Calculated properties

According to r2SCAN, Li4CuNBrCl in Imm2, orthorhombic has a mean atomic volume of 16.4 Å^3/atom.

At the LDA level, NiGe in P213 shows a mean atomic volume of 12.3 Å^3/atom. In experiments on NiGe (Pnma), the volume is 13.40 Å³/atom (diffraction).

According to HSE06, Mo5RuPtAl in Pmm2, orthorhombic has a mean atomic volume of 14.9 Å^3/atom.

According to r2SCAN, VMnIrNi in Pmmm, orthorhombic (under uniaxial strain of +1% in the [100] direction) (remark: doubtful) has a mean atomic volume of 12.8 Å^3/atom.

According to r2SCAN, rock-salt zinc(II) oxide in Fm-3m, cubic (-0.75% (110) biaxial strain) has a mean atomic volume of 9.7 Å^3/atom. Experiment gives unstrained ZnO (P63mc) a volume of 11.90 Å³/atom (293 K, diffraction).

At the PET-MAD-S 1.6 (machine-learned potential) level, InGa2AlSb4 in Amm2 shows a mean atomic volume of 30.6 Å^3/atom.

At the HISS level, FrAgF5 in C2/m, monoclinic (+1% (010) biaxial strain) shows a mean atomic volume of 19.6 Å^3/atom.

According to SOGGA, BaRh2GeP in Fmm2, orthorhombic has a mean atomic volume of 19.8 Å^3/atom.

At the r2SCAN level, YScCu2Si2 in Imm2, orthorhombic shows a mean atomic volume of 17.3 Å^3/atom.

According to SevenNet-l3i5 (machine-learned potential), AgBC4N4 (silver tetracyanoborate) in P-43m, cubic has a mean atomic volume of 19.4 Å^3/atom.

According to rev-vdW-DF2, IrCuAl4 in P4/mcc has a mean atomic volume of 15.7 Å^3/atom.

At the OFR2 level, V2Ni2PtPd in Pmm2, orthorhombic (-0.5% (100) biaxial strain) shows a mean atomic volume of 12.6 Å^3/atom.